1. CrNbSe₄ [Pmn2₁, no. 31], ultrathin sheet, layer count 2: WC workfunction 5.19 eV
2. Pb₃C₂Ge(112̄0) surface [P3m1, no. 156], 5.9 Å slab: GGA-PBEsol workfunction 3.65 eV
3. B2 NiAl [Pm-3m], (110) surface, 10.1 Å film: GGA-PBEsol workfunction 4.84 eV; vs experiment: work function = 4.81 eV (CsCl structure (B2), (110) face, photoemission low-energy cutoff)
4. FeGa₃(001) surface [P4₂/mnm, no. 136], 16.4 Å slab: AM05 (remark: doubtful) workfunction 4.31 eV
5. TiPt₃, (111)-oriented slab, approximately 9 Å thick, with Pd on the outermost Pt sites: GGA-PBEsol workfunction 5.10 eV
6. MnMoN₂(112̄0) surface [P6₃/mmc, no. 194], 4.2 Å slab: GGA-PBE (remark: doubtful) workfunction 4.15 eV
7. TiNiCu [I4mm], (110) surface, 11.1 Å film: GGA-PBE workfunction 4.52 eV
8. Hf₂CN(101̄0) surface [P3̄m1, no. 164], 8.2 Å slab: GGA-PBEsol workfunction 3.44 eV